Calculated properties

crystal, symmetry, case, method, remark, result, experimental value
Ca3Ga8, Immm, -, PBEsol, -, volume per atom 20.8 Å³ per atom, -
wurtzite aluminum phosphide, -, -, LDA, -, Voigt–Reuss–Hill shear modulus 45.49 GPa; E_VRH 116.8 GPa; stiffness matrix element C11 157.6 GPa; stiffness matrix element C12 63.71 GPa; stiffness matrix element C13 47.80 GPa, -
Hf4CoIr3Sb4, P-43m, -1.5% [111] uniaxial strain, PBEsol, -, average electron effective mass 1.80 m_e, -
BaB2S4, Cc, "+2.4% biaxial strain parallel to (100), zero out-of-plane strain", PBEsol, -, average nearest-neighbor distance ⟨d_NN⟩ 2.042 angstrom; shortest bond length from Ba to its first coordination sphere 3.224 angstrom; longest center-to-vertex distance in the Ba coordination polyhedron 3.453 angstrom, -
RbCuAlN2, P-4m2, biaxially strained by +0.5% in the (001) plane, PBEsol, -, density of states N(E) averaged over approximately E_F ± 0.2 eV 0.528 states/eV per atom; spin polarisation near the Fermi level 25.66 %; maximum spin magnetic moment on a single atom 0.250 Bohr magnetons; energy relative to the unstrained structure 0.393 meV per atom; mean in-plane stress σ_∥ (positive = tensile) 0.722 GPa, -
CuAlMo2S8, P2, -, r²SCAN, -, calculated density 4.234 g/cm^3; average nearest-neighbor distance ⟨d_NN⟩ 2.335 angstrom; lattice constant a 5.263 angstrom; b 6.862 angstrom; lattice parameter c 5.856 angstrom; lattice parameter β (conventional cell) 92.24 °, -
Ge2Si5C5, Cm, "[010], [100] shear strain component = +3.38%", r2SCAN+D3(BJ), -, density of states N(E) averaged over approximately E_F ± 0.4 eV 0.121 states/eV per atom; energy relative to the unstrained structure 0.287 meV per atom; τ 0.141 GPa, -
B2 RuAl, Pm-3m, at 7.5 GPa, PBE, -, volume per atom 13.1 Å³ per atom, RuAl (Pm-3m) at ambient pressure: volume 13.39 Å³/atom (diffraction)
alpha-titanium, P63/mmc, -, SevenNet-l3i5 (machine-learned potential), -, volume per atom 17.4 Å³ per atom, volume 17.66 Å³/atom (diffraction)
MgCd2ZnO4, P3m1, -, SevenNet-l3i5 (machine-learned potential), -, bulk modulus 104 GPa, -
Na3H6TaO7, R3, biaxially strained by +2.4% in the (0001) plane, PBE, -, lattice constant a 8.960 angstrom; lattice parameter c 7.860 angstrom; calculated density 3.354 g/cm^3; average nearest-neighbor distance ⟨d_NN⟩ 1.466 angstrom; shortest bond length from Na to its first coordination sphere 2.351 angstrom; longest center-to-vertex distance in the Na coordination polyhedron 2.603 angstrom, -
PtLiSb3, I4mm, constrained to the PtZnSb3 lattice, r2SCAN+SOC, -, calculated bandgap 0.00 eV, -
HfZrSe4, I-4m2, -, PBEsol, -, lattice constant a 5.269 angstrom; lattice parameter c 10.92 angstrom; calculated density 6.417 g/cm^3; average nearest-neighbor distance ⟨d_NN⟩ 2.631 angstrom; shortest bond length from Hf to its first coordination sphere 2.626 angstrom; longest center-to-vertex distance in the Hf coordination polyhedron 2.636 angstrom, -
alpha-cesium chloride, Pm-3m, -, PBEsol, -, calculated minimum vertical band gap 5.229 eV, band gap 8.3 eV
Mo4SSe5Te2, P3m1, "+1.6% biaxial strain parallel to (0001), zero out-of-plane strain", PBE+D3(BJ), -, calculated minimum vertical band gap 0.868 eV, -
BaLaFe2O6, Fm-3m, -2% uniaxial strain along [111], PBEsol, -, volume per atom 11.3 Å³ per atom, -
Sn6Pb2SSe5Te2, Pm, -, PBEsol, -, volume per atom 27.2 Å³ per atom, -
Li3LaBi2, P-3m1, biaxially strained by +1% in the (0001) plane, RPBE, -, energy relative to the unstrained structure 1.247 meV per atom; mean in-plane stress σ_∥ (positive = tensile) 0.766 GPa, -
NbReS4, -, "nanosheet, isotropic in-plane strain of +1.6%", PBEsol, -, E_vac − E_VBM 5.70 eV, -
palladium, Cmcm, -, AM05, -, calculated bandgap 0.00 eV, "Pd (Fm-3m): band gap 0 eV (a metal, no gap)"
GaAlSe3, R3c, -, MACE-MPA-0 (machine-learned potential), without LO-TO splitting, highest phonon wavenumber at q = 0 (without LO–TO splitting) 267 cm⁻¹, -
Mn3Co3Sn2, P-4m2, -, PET-OMat-S (machine-learned potential), -, enthalpy of formation 0.06 eV per atom, -
Co2Pd, P-3m1, biaxially strained by -3% in the (0001) plane, LDA (VWN), -, density of states N(E) averaged over approximately E_F ± 0.2 eV 0.797 states/eV per atom; Fermi velocity averaged over the Fermi surface 4.086 10⁵ m/s; spin polarisation near the Fermi level -52.17 %; maximum spin magnetic moment on a single atom 1.723 Bohr magnetons, -
hexagonal WO3, P6/mmm, -, PET-OMAD-S (machine-learned potential), -, volume per atom 15.0 Å³ per atom, volume 14.99 Å³/atom (diffraction)